Zr2N2S [P-3m1], (11-20) surface, 5.4 Å film / HLE17 / theoretical smallest direct gap: 1.251 eV
cesium magnesium iodide (CsMgI₃) [P6₃/mmc], (101̄0) surface, t_film = 21.1 Å / HSE06 / theoretical smallest direct gap: 4.421 eV; vs expt.: bulk CsMgI3 (CsNiCl3 type, P63/mmc): band gap = 4.8 eV (approximate value)
LuBiO₄ [P2/c] / HISS / theoretical smallest direct gap: 2.758 eV
wolframite-type MgMoO4 [P2/c], (010) surface, 17.1 Å film / r2SCAN+D3(BJ)-ATM / theoretical smallest direct gap: 3.042 eV; vs expt.: MgMoO4 (C2/m): optical gap = 4.97 eV (the energy at which the edge's Urbach tails converge, from 100 to 500 K, by optical absorption, on a single crystal)
GeRhTe₃ [R3̄] / HSE06+D3 / theoretical smallest direct gap: 1.394 eV
rubidium hafnium chloride (Rb₂HfCl₆) [R3̄], (101̄1) surface, t_film = 11.6 Å / N12-SX / theoretical smallest direct gap: 5.686 eV
TlSe-type thallium indium ditelluride (101) surface, t_film = 10.8 Å / rev-vdW-DF2 / theoretical smallest direct gap: 0.894 eV
barium metavanadate (BaV₂O₆) [P2₁/c] / HSE06 / theoretical smallest direct gap: 3.625 eV